Computed values

HgS (space group P63mc), -0.5% biaxial strain in the (10-10) plane by DFT-PBEsol → volume 25.4 Å³ per atom; vs measured: unstrained HgS (F-43m): volume = 25.05 Å³/atom (diffraction)
B2 YZn (space group Pm-3m) by PET-OMAD-S (machine-learned potential) → bulk modulus 59 GPa; vs measured: bulk modulus = 64.2 GPa (single crystal, from single-crystal elastic constants)